When phosphorus-site tin (Sn_P) in ordered AlP0.8Sb0.2 in I-4, #82 (1 in 16) is calculated with GGA-PBEsol, the calculated max. energy gap near EF is 0.553 eV and the calculated energy gap between occupied and unoccupied states is 0.044 eV.
We ran GW (G₀W₀@PBE) on neutral zinc on the magnesium site (Zn_Mg) (site 1 of 2) in ordered Mg0.25Cd0.125Zn0.625O in P3m1, #156 (48-atom cell) and found that its calculated max. energy gap near EF is 1.367 eV and its calculated energy gap between occupied and unoccupied states is 1.367 eV.
We ran M06-2X on Mo substituting for S (site 8 of 8) in AsS2 in P21 (1 in 16) and found that its calculated max. energy gap near EF is 3.948 eV and its calculated energy gap between occupied and unoccupied states is 3.948 eV.
We ran HSE06 hybrid DFT on Ge substituting for Ga (site 2 of 2) in GaAl2P3 in P3m1 (1 in 8) (remark: doubtful) and found that its calculated max. energy gap near EF is 1.248 eV, its total magnetic moment per cell is 0.500 μ_B and its maximum local spin moment is 0.077 μ_B.
As measured, undoped Zn2TiO4 (cubic inverse spinel, Fd-3m) has an optical gap of 3.44 eV (direct Tauc plot, phase assigned within multiphase powder, diffuse reflectance Tauc plot). When zinc-site gallium (Ga_Zn) (4-fold site) in zinc orthotitanate in Imma, #74 (1 in 8) is calculated with PBE0-1/3, the calculated max. energy gap near EF is 2.784 eV and the calculated energy gap between occupied and unoccupied states is 0.000 eV.
In experiments on undoped SiO2 (phase not stated), the band gap is 9.0 eV (300 K). We ran HSE06 hybrid DFT on Ir substituting for Si in α-cristobalite SiO2 in P41212 (1 in 8) and found that its calculated max. energy gap near EF is 2.811 eV, its calculated energy gap between occupied and unoccupied states is 2.811 eV and its total magnetic moment per cell is 3 μ_B.
As measured, undoped La2Sn2O7 (cubic, Fd-3m) has an optical gap of 3.93 eV (hydrothermal powder, 13 nm crystallites, from absorption edge, UV-vis diffuse reflectance). We ran DD-r2SCANH on tin-site tellurium (Te_Sn) in lanthanum stannate in Fd-3m, #227 (1 in 8) and found that its calculated max. energy gap near EF is 3.626 eV and its calculated energy gap between occupied and unoccupied states is 3.626 eV.
When MgZn2Te3 in Cc, #9 is calculated with PBE0, the calculated max. energy gap near EF is 3.116 eV and the calculated energy gap between occupied and unoccupied states is 3.116 eV.
We ran HSE06 hybrid DFT on neutral zinc on the magnesium site (Zn_Mg) in MgZnSnO4 in Imma, #74 (28-atom cell) and found that its calculated max. energy gap near EF is 3.139 eV and its calculated energy gap between occupied and unoccupied states is 3.139 eV.
We ran HSE06 hybrid DFT on Cs2ZrSe3 in Cmcm, #63 and found that its calculated max. energy gap near EF is 2.225 eV and its calculated energy gap between occupied and unoccupied states is 2.225 eV.
When YInO3 (P63cm) is measured, the band gap is 3.8 eV (powder, diffuse reflectance edge). We ran GGA-PBEsol on YInO3 in P63cm and found that its calculated max. energy gap near EF is 2.096 eV and its calculated energy gap between occupied and unoccupied states is 2.096 eV.
We ran DD-r2SCANH on fluorine-site chlorine (Cl_F) in scheelite-type LiBiF4 (1 in 16) and found that its calculated max. energy gap near EF is 7.883 eV and its calculated energy gap between occupied and unoccupied states is 7.883 eV.
When BaCaZnSe3 in Cmcm is calculated with r2SCAN meta-GGA, the calculated max. energy gap near EF is 2.288 eV and the calculated energy gap between occupied and unoccupied states is 2.288 eV.
As measured, SnO2 (P42/mnm) has a band gap of 3.5 eV (n-type electrode). We ran DD-r2SCANH on pyrite-type tin dioxide in Pa-3, #205 and found that its calculated max. energy gap near EF is 3.033 eV and its calculated energy gap between occupied and unoccupied states is 3.033 eV.
We ran HSE06 hybrid DFT on sulfur-site chlorine (Cl_S) in stannite BeCu2SnS4 (1 in 16) and found that its calculated max. energy gap near EF is 0.271 eV and its calculated energy gap between occupied and unoccupied states is 0.000 eV.
We ran HSE06 hybrid DFT on Sn substituting for Al (6-fold site) in a sheet of Al2S3 (1 in 8) and found that its calculated max. energy gap near EF is 1.888 eV and its calculated energy gap between occupied and unoccupied states is 0.000 eV.
Experiment gives undoped GaTe (layered, C2/m) a band gap of 1.66 eV (300 K). We ran HSE06+D3(BJ) on Sn substituting for Te (site 3 of 3) in monoclinic GaTe in C2/m (1 in 18) and found that its calculated max. energy gap near EF is 0.704 eV and its calculated energy gap between occupied and unoccupied states is 0.000 eV.
When Cd3S2Te in P63mc, #186 is calculated with HSE06 hybrid DFT, the calculated max. energy gap near EF is 0.828 eV and the calculated energy gap between occupied and unoccupied states is 0.828 eV.
In the lab, undoped ZrO2 (tetragonal, P42/nmc) shows a band gap of 5.8 eV. We ran HSE06 hybrid DFT on zirconium-site rhenium (Re_Zr) in tetragonal zirconia (1 in 16) and found that its calculated max. energy gap near EF is 2.022 eV, its calculated energy gap between occupied and unoccupied states is 1.861 eV and its total magnetic moment per cell is 1 μ_B.
When a neutral nitrogen monovacancy (V_N) (site 2 of 5) in Ga8N7P in Cm, #8 (32-atom cell) is calculated with r2SCAN+rVV10, the calculated max. energy gap near EF is 0.517 eV and the calculated energy gap between occupied and unoccupied states is 0.000 eV.
We ran DD-r2SCANH on a neutral arsenic monovacancy (V_As) in RbK2Cu3As2 in R-3m, #166 (32-atom cell) and found that its calculated max. energy gap near EF is 1.172 eV, its total magnetic moment per cell is 1 μ_B and its maximum local spin moment is 0.036 μ_B.
When neutral gallium on the indium site (Ga_In) in ordered Sc0.25In0.25Ga0.5N in R-3m, #166 (32-atom cell) is calculated with HSE06 hybrid DFT, the calculated max. energy gap near EF is 2.615 eV and the calculated energy gap between occupied and unoccupied states is 2.615 eV.
As measured, Lu2O3 (cubic, Ia-3) has a band gap of 5.8 eV. When B-type lutetium oxide is calculated with PBE0, the calculated max. energy gap near EF is 6.421 eV and the calculated energy gap between occupied and unoccupied states is 6.421 eV.
When zinc-site cadmium (Cd_Zn) in ordered Mg0.2Hg0.4Zn0.4Se in I-4m2, #119 (1 in 10) is calculated with r2SCAN meta-GGA, the calculated max. energy gap near EF is 0.839 eV and the calculated energy gap between occupied and unoccupied states is 0.839 eV.
When RbHg2InTe4 in I222, #23 is calculated with DD-r2SCANH, the calculated max. energy gap near EF is 2.256 eV and the calculated energy gap between occupied and unoccupied states is 2.256 eV.
When ordered KNaS0.5Se0.5 in P4mm, #99 is calculated with HSE06 hybrid DFT, the calculated max. energy gap near EF is 3.151 eV and the calculated energy gap between occupied and unoccupied states is 3.151 eV.
When Pb5Sn2Se2Te5 in Cm, #8 is calculated with HSE06 hybrid DFT, the calculated max. energy gap near EF is 0.724 eV and the calculated energy gap between occupied and unoccupied states is 0.724 eV.
We ran r2SCAN+rVV10 on CuIn2Se3Cl in P1, #1 and found that its calculated max. energy gap near EF is 0.902 eV and its calculated energy gap between occupied and unoccupied states is 0.902 eV.
When phosphorus-site tin (Sn_P) in RbAu2PSe4 in I222, #23 (1 in 4) is calculated with BEEF-vdW, the calculated max. energy gap near EF is 1.054 eV and the calculated energy gap between occupied and unoccupied states is 0.000 eV.
Measurements on Cu2ZnGeS4 (I-42m) find a band gap of 2.25 eV (stannite, 300 K, direct). When stannite-type copper zinc germanium sulfide is calculated with optB86b-vdW, the calculated max. energy gap near EF is 0.480 eV and the calculated energy gap between occupied and unoccupied states is 0.480 eV.
In experiments on GaP0.75As0.25 (alloy, F-43m), the band gap is 2.12 eV (300 K, indirect, single-crystal epitaxial film, optical measurement). We ran HISS on ordered GaP0.75As0.25 in R3m, #160 and found that its calculated max. energy gap near EF is 2.282 eV and its calculated energy gap between occupied and unoccupied states is 2.282 eV.
When SnSi2Ge3 in Cc, #9 is calculated with r2SCAN meta-GGA, the calculated max. energy gap near EF is 0.627 eV and the calculated energy gap between occupied and unoccupied states is 0.627 eV.